1. Mg2Si (space group Fm-3m), -1.5% uniaxial strain along [001]: r²SCAN+rVV10 energy relative to the unstrained cell 1.843 meV/atom, uniaxial stress, positive in tension -1.874 GPa
2. L12 PdPt₃: SevenNet-l3i5 (machine-learned potential) energy of formation -0.03 eV per atom
3. Al4 As3 Sb1 (space group P4̄3m): LDA hole mass (harmonic mean over directions) 0.210 m_e, shear modulus (Hill average) 39.50 GPa, Young's modulus (Hill average) 99.46 GPa, highest zone-centre vibration of the computed cell 392.9 cm⁻¹, energy of mixing from AlAs and AlSb in the F-43m structure 27.24 meV/atom, Poisson's ratio (Hill average) 0.259
4. C1 N1 Nb2 Si2 (space group P4mm): PET-MAD-S 1.6 (machine-learned potential) energy of formation -0.28 eV per atom
5. niobium molybdenum nitride NbMo₃N₄ (space group P6̄m2): r2SCAN density 8.888 g/cm³, mean distance to the nearest neighbour 2.169 Å, lattice constant a 2.872 Å, lattice constant c 11.42 Å, mean distance from the Nb site to its 6 nearest neighbours 2.194 Å
6. CuAl2-type AgIn₂: r2SCAN volume 22.4 Å³ per atom [expt.: volume 22.17 Å³/atom (diffraction)]
7. L12 YPt3 (space group Pm-3m): PET-MAD-S 1.6 (machine-learned potential) shear modulus (Hill average) 68.93 GPa, Young's modulus (Hill average) 180.0 GPa, elastic constant C11 231.4 GPa, elastic constant C12 116.3 GPa, elastic constant C44 77.76 GPa, Poisson's ratio (Hill average) 0.306
8. magnesium oxide MgO, [001], [110] shear strain component = +6.75%: PBE+D4 energy relative to the unstrained cell 19.67 meV/atom, shear stress 9.953 GPa
9. Ti-Rh-Ni-Al compound TiRhNiAl (space group P4mm): PBEsol (remark: without LO-TO splitting) top optical phonon 363 cm⁻¹
10. hafnium nickel germanide HfNiGe (space group F4̄3m): LDA lowest optical phonon at the zone centre (negative if imaginary) 204.6 cm⁻¹
11. magnesium zinc oxide MgZnO₂ (space group P3m1): revPBE energy of formation -1.96 eV per atom
12. cristobalite-type BAsO4 (space group I-4), +0.5% biaxial strain in the (001) plane: r2SCAN computed band gap 5.36 eV
13. hexagonal diamond Si (space group P63/mmc), at 8 GPa: PBEsol bulk modulus 126 GPa [expt.: Si (diamond, Fd-3m) at ambient pressure: bulk modulus 98 GPa]
14. sodium chloride NaCl: GLLB-SC computed band gap 9.52 eV [expt.: band gap 8.97 eV]
15. hafnium niobium nitride HfNbN₂ (space group P6̄m2): PBEsol (remark: doubtful) resistivity at 300 K 31.8 μΩ cm
16. 3C-SiC, -2.4% isotropic strain within the (001) plane: PBEsol (remark: doubtful) hole mass (harmonic mean over directions) 0.501 m_e [expt.: unstrained SiC (3C, F-43m): hole mass 0.45 m_e]